Simulation summary

- trigonal CoNi7Si4 (space group P-3m1): MACE-MPA-0 (machine-learned potential) volume per atom 11 Å3/atom
- ZnTiO3 (space group R-3), on the lattice of CdTiO3: HSEsol computed energy gap 4.6 eV [observed: unstrained ZnTiO3 (R-3): band gap 3.06 eV]
- CdAlInTe4 (space group I-4): PBEsol volume per atom 33 Å3/atom
- InBN2 (space group R3m): PBEsol electron effective mass m* 0.15 m₀
- cubic nickel (space group Fm-3m): PBEsol volume per atom 10 Å3/atom [observed: volume 10.94 Å³/atom (293 K, diffraction)]
- hexagonal Ru7Si4 (space group P-6m2): PW91 computed energy gap 0.0 eV
- orthorhombic ZrNbSi2 (space group Pmmm), P = 7.5 GPa: PBE volume per atom 16 Å3/atom
- orthorhombic LaHfNO2 (space group I212121): r²SCAN volume per atom 14 Å3/atom
- Ge4N4OS (space group Cm), -2% uniaxial strain along [010]: LDA electron effective mass m* 0.29 m₀
- PbZrO3 (space group Amm2): LDA directional harmonic mean hole mass ⟨1/m_h*⟩⁻¹ 0.543 m₀
- orthorhombic Ba3HfSn2O9 (space group Cmmm): r²SCAN (remark: doubtful) directional harmonic mean hole mass ⟨1/m_h*⟩⁻¹ 1.139 m₀
- orthorhombic HfZr2O6 (space group Immm): LDA formation energy per atom -3.9 eV/atom